Sn2Ge7Si3 [P3m1] was studied in r2SCAN meta-GGA, where its ΔH_f equals 0.09 eV atom⁻¹. lithium manganese(III) oxide [P2/c] was studied in HSE06 hybrid DFT (remark: doubtful: it includes the strain energy of another functional's geometry), where its ΔH_f equals -2.04 eV atom⁻¹. When LiMnO2 (Pmmn) is measured, the formation enthalpy is -839.4 kJ/mol (powder, 300 K). Within HSE06 hybrid DFT, Nb5W2 [R-3m] (remark: doubtful: it includes the strain energy of another functional's geometry) is found to have a ΔH_f of -0.02 eV atom⁻¹. Li2ThSnSe4 [P2/m] was studied in PET-OMat-S+D3(BJ) (machine-learned potential), where its ΔH_f equals -1.24 eV atom⁻¹. Within RPA@r²SCAN, Na2PdH6 [Fm-3m] is found to have a ΔH_f of -0.19 eV atom⁻¹. ZnGe2 [Fm-3m] was studied in RPA@r²SCAN, where its ΔH_f equals 0.37 eV atom⁻¹. Within RPA@r²SCAN, LiNbO3-type zinc metagermanate [R3c] is found to have a ΔH_f of -1.77 eV atom⁻¹. Li2AlCoO4 [P2/m] was studied in DFT (PBEsol), where its ΔH_f equals -2.17 eV atom⁻¹. Within SCAN+rVV10, Cu2CoSiSe4 [I-42m] (remark: doubtful: it includes the strain energy of another functional's geometry) is found to have a ΔH_f of -0.32 eV atom⁻¹. Al5PAsSb3 [Imm2] was studied in MS0, where its ΔH_f equals -0.39 eV atom⁻¹. Within DFT (PBEsol), Hf4PbSiAs6 [I-42m] is found to have a ΔH_f of -0.61 eV atom⁻¹. Within r2SCAN meta-GGA, ordered Hf1.5ZrTi0.5Sn [Fmmm] is found to have a ΔH_f of -0.30 eV atom⁻¹. Within DFT (PBEsol), ZnAu2Al [P4/mmm] is found to have a ΔH_f of -0.29 eV atom⁻¹. Within r²SCAN+D3(BJ)-ATM, MgCd2Zn3S6 [P3m1] (remark: doubtful: it includes the strain energy of another functional's geometry) is found to have a ΔH_f of -1.06 eV atom⁻¹. Within r2SCAN meta-GGA, InGa4As3Sb2 [R3m] is found to have a ΔH_f of -0.32 eV atom⁻¹. Na2HfSeO6 [R-3] was studied in RPA@r²SCAN, where its ΔH_f equals -2.02 eV atom⁻¹. diplatinum silicide [Fm-3m] was studied in SCAN+rVV10, where its ΔH_f equals -0.90 eV atom⁻¹. Experiment gives Pt2Si (I4/mmm) a formation enthalpy of -213.4 kJ/mol. ordered ZnS0.4Te0.6 [Imm2] was studied in PBEsol+D3, where its ΔH_f equals -0.43 eV atom⁻¹. SrCaBi2O6 [R3] was studied in DFT (PBEsol), where its ΔH_f equals -1.91 eV atom⁻¹. RhSn2 [Fm-3m] was studied in OFR2, where its ΔH_f equals -0.40 eV atom⁻¹. Within r2SCAN meta-GGA, La2PtSi3 [Imm2] is found to have a ΔH_f of -1.05 eV atom⁻¹. VNb5N6 [P-62m] was studied in r2SCAN meta-GGA, where its ΔH_f equals -1.28 eV atom⁻¹. ordered Ga1.5In0.5S3 [R3] was studied in r²SCAN+D3(BJ) (remark: doubtful: it includes the strain energy of another functional's geometry), where its ΔH_f equals -0.75 eV atom⁻¹. Within MS0, La2AlPb [Amm2] is found to have a ΔH_f of -0.62 eV atom⁻¹.